Formula, Space group, Case, Method, Result, measured
Na7LiB4O10, "P1, triclinic", -, MACE-MPA-0 (machine-learned potential), atomic volume 12 Å³ per atom, -
GdNi, Cmcm, -2.4% uniaxial strain along [001], PBE, a-axis lattice constant 3.804 angstrom; b-axis lattice constant 10.52 angstrom; cell parameter along the c axis 4.119 angstrom; volumetric mass density 8.700 g/cc; avg. NN distance r_NN 2.724 angstrom; min. Gd–1NN distance 2.891 angstrom, "GdNi (Cmcm): a = 3.778, b = 10.334, c = 4.238 Å (295 K, on the paper's own axes); unstrained GdNi (CrB type, Cmcm): density 8705 kg/m³, or 8.705 g/cm³ (polycrystal)"
MgFeO2, "Pmmm, orthorhombic", (001) in-plane biaxial strain of +1%, r2SCAN, total magnetic moment per atom 0.0 μB/atom, -
Zn4Ta2O9, "P-3c1, trigonal", (0001) in-plane biaxial strain of -1.5%, LDA, calculated band gap E_g 3.1 eV, -
CdHgTe2, P-6m2, started as Amm2, PBE, atomic volume 36 Å³ per atom, -
V6FeAu, "Pm-3, cubic", "[110], [001] shear strain component = +3.6%", PBEsol, avg. NN distance r_NN 2.338 angstrom; min. Fe–1NN distance 2.569 angstrom; distance from Fe to its farthest first-shell neighbor 2.644 angstrom, -
YNi2Si2, I4/mmm, +2% uniaxial strain along [001], PBE, atomic volume 15 Å³ per atom, unstrained YNi2Si2 (I4/mmm): volume 14.97 Å³/atom (diffraction)
Sr2Zr2O3Se3, "Pmmm, orthorhombic", -, SevenNet-0 (machine-learned potential), softest optical mode frequency at q = 0 (negative if unstable) -372.5 cm^-1, -